DFT results

formula  space group  system  theory  result  measured
L21 TiCo<sub>2</sub>Ga  -  Zr<sub>Ti</sub>, 1 in 8  r²SCAN  substitution energy 0.5 eV  -
Sr2La4Sn3O2  I4/mmm  (101) surface, 4.8 Å film  HSE06  calculated band gap 0.2 eV  -
Ag2BiO3  Pc  -  HSE06  calculated band gap 1.8 eV  Ag2BiO3 (Pnn2): optical gap 1.25 eV (roughly, at an unstated temperature, by spectroscopic ellipsometry, on a polycrystal)
TiPtO<sub>4</sub>  I4<sub>1</sub>md, tetragonal  N<sub>O</sub> (next to 2 Pt and 1 Ti), 1 in 24  r2SCANh  calculated maximum bandgap in the neighbourhood of the Fermi energy 1.966 eV; calculated energy separation between the highest filled and lowest empty states 1.966 eV; total magnetization of the cell 1 Bohr magnetons; highest spin moment of any atom 0.678 Bohr magnetons  -